Computed values

Formula; Space group; System; Method; Remark; Result; measured
Ag₂CuPS₄; Aem2, no. 39; -; hybrid DFT (HSE06); -; "unit cell dimension a 8.036 Å; cell parameter along the b axis 7.911 Å; lattice parameter c 10.21 Å; volumetric mass density 4.485 g cm⁻³; ⟨d_NN⟩ 2.213 Å; mean bond length at the Ag site for 4-fold coordination 2.579 Å"; -
SrAgP; P6₃/mmc, no. 194; Ge_P, 1 out of 8; DFT (LDA); doubtful: the moment doesn't fit the electron count, so bands are partly filled on this k-mesh; theoretical HOMO-LUMO gap 0.000 eV; -
Sc₂Rh₅P₂; P4/mmm, no. 123; neutral Sc_P, 36-atom supercell, referenced to the pure elements; PET-OMat-S (machine-learned potential); -; formation energy 2.27 eV; -
Ta3C2; R-3m; (11-20) surface, 9.4 Å film; DFT (r2SCAN); -; surface energy per unit area 3.64 J/m^2; -
ordered ZnSe₀.₁₂₅Te₀.₈₇₅; Cm, no. 8; neutral Fᵢ, 32-atom supercell, referenced to the pure elements; rev-vdW-DF2; doubtful: it includes the strain energy of another functional's geometry; formation energy -1.86 eV; -
ordered K₁.₅Na₁.₅Sb; Cm, no. 8; -; DFT (PBEsol); -; "unit cell dimension a 9.561 Å; cell parameter along the b axis 5.525 Å; lattice parameter c 10.56 Å; volumetric mass density 2.558 g cm⁻³; ⟨d_NN⟩ 3.316 Å; mean bond length at the Sb site for 11-fold coordination 3.496 Å"; -
CdAlSbSe(112̄0) surface; R3m, no. 160; 6.5 Å thin film; hybrid DFT (HSE06); -; surface energy per unit area 0.47 J/m^2; -
Ca2Al3; Fdd2; (100) surface, 7.6 Å film; r2SCAN+D4; -; work function 3.04 eV; -
YbBr₂; Pnnm, no. 58; -; hybrid DFT (HSE06); -; "unit cell dimension a 6.602 Å; cell parameter along the b axis 6.863 Å; lattice parameter c 4.318 Å; volumetric mass density 5.650 g cm⁻³; ⟨d_NN⟩ 2.875 Å; minimum distance between any two atoms 2.875 Å"; a = 6.63, b = 6.93, c = 4.37 Å (diffraction, on the paper's own axes)
In₃P₂O₈; I4̄3d, no. 220; S_P, 1 out of 8; hybrid DFT (HSE06); doubtful: it includes the strain energy of another functional's geometry; ΔE_sub 6.02 eV; -
SnGeSSe₃; P2₁/m, no. 11; freestanding sheet, 2 ML; rVV10; doubtful: the gap is so narrow that the bands may be crossed or inverted; theoretical smallest valence-to-conduction band gap at the same k-point 0.139 eV; -
CaV₂O₆(110) surface; C2/c, no. 15; 14.0 Å thin film; hybrid DFT (HSE06); -; theoretical smallest valence-to-conduction band gap at the same k-point 4.630 eV; -
Al₇GeC₄O₄; C2/m, no. 12; far configuration; rMS-RPBEl; doubtful: it includes the strain energy of another functional's geometry; pair interaction energy (negative = attractive) -1.013 eV; -
Au₂Cu₃(0001) surface; R3̄m, no. 166; 3.6 Å thin film; DFT (r2SCAN); doubtful: the k-mesh, or the interpolation on it, may be too coarse; work function 5.18 eV; -
Ni₃CuAl₂(110) surface; P4/mmm, no. 123; 6.1 Å thin film; DFT (LDA); -; theoretical energy gap 0.00 eV; -
Cd₃ZnSe₃Te; R3m, no. 160; As_Te, 1 out of 4; hybrid DFT (HSE06); -; "theoretical widest DOS gap near the Fermi level E_F 1.357 eV; theoretical HOMO-LUMO gap 0.000 eV"; -
rutile MoO₂(110) surface; P4₂/mnm, no. 136; 6.5 Å thin film; HISS; -; highest spin magnetic moment among all atomic sites 1.277 μB; -
TaNb₃N₄O₄; C2, no. 5; -; DFT (PBEsol); -; "directional harmonic mean hole mass ⟨1/m_h*⟩⁻¹ 0.491 m₀; VRH shear modulus G 64.48 GPa; aggregate Young's modulus Y (VRH) 174.6 GPa; maximum zone-centre vibrational frequency of the computational cell 894.8 1/cm; mixing energy relative to TaNO and NbNO in the I41md structure 0.143 meV atom⁻¹; VRH Poisson's ratio 0.354"; -
Rb₃AuI₂(100) surface; I4/mmm, no. 139; 10.2 Å thin film; WC; doubtful: it includes the strain energy of another functional's geometry; surface energy per unit area 0.19 J/m^2; -
MnSbS₂Cl; Pnma, no. 62; -; DFT (r2SCAN); not the ground state; "unit cell dimension a 9.556 Å; cell parameter along the b axis 3.813 Å; lattice parameter c 12.36 Å"; -
ordered Mg₀.₅Zn₀.₅Au; Immm, no. 71; -; DFT (PBEsol); -; "unit cell dimension a 4.478 Å; cell parameter along the b axis 4.480 Å; lattice parameter c 6.449 Å; volumetric mass density 12.42 g cm⁻³; ⟨d_NN⟩ 2.758 Å; mean bond length at the Au site for 12-fold coordination 2.895 Å"; -
Ga4AlP5; R3m; -; DFT (PBEsol); -; m_e* 0.38 m₀; -
Rb₂CdSbH(010) surface; P2₁/m, no. 11; 9.4 Å thin film; DFT (r2SCAN); -; E_vac − E_CBM 1.58 eV; -
In₂AlPSb₂; Pm, no. 6; -; DFT (r2SCAN); -; "optical absorption threshold at 10 per micron 1.917 eV; R at 589 nm 39.05 %; refractive index at 589 nm 4.168; k (589 nm) 0.803; refractive index at 193 nm 0.928; k (193 nm) 2.268"; -
InB₅N₄As₂; Cm, no. 8; neutral v_B (site 1 of 5), 36-atom supercell, referenced to the pure elements; DFT (PBEsol); -; formation energy 0.50 eV; -
SnSb₂Te₄; R3̄m, no. 166; As_Sn, 1 out of 4; MS1; doubtful: it includes the strain energy of another functional's geometry; ΔE_sub 1.23 eV; -
KTmS2; R-3m; -; hybrid DFT (HSE06); doubtful; theoretical energy gap 2.98 eV; -
La3Rh2AgIn3; P-62m; -; r2SCAN+rVV10; -; enthalpy of formation -0.71 eV/atom; -
CaMg₂Zn₉(100) surface; C2/m, no. 12; 4.2 Å thin film; BEEF-vdW; doubtful: it includes the strain energy of another functional's geometry; surface energy per unit area 0.82 J/m^2; -
ordered In₀.₅Al₀.₅N; Cm, no. 8; B_Al (site 2 of 3), 1 out of 8; DFT (r2SCAN); -; "unit cell dimension a 10.62 Å; cell parameter along the b axis 6.697 Å; lattice parameter c 7.709 Å; ΔV/V (per-atom volumes) -1.062 %"; -
Cu₄PdO₈; F4̄3m, no. 216; -; DFT (PBEsol); -; volume 11.0 Å3/atom; -
ordered Ge₀.₈₇₅Si₀.₁₂₅; P2₁/m, no. 11; -; DFT (r2SCAN); -; "unit cell dimension a 9.501 Å; cell parameter along the b axis 3.977 Å; lattice parameter c 9.504 Å"; -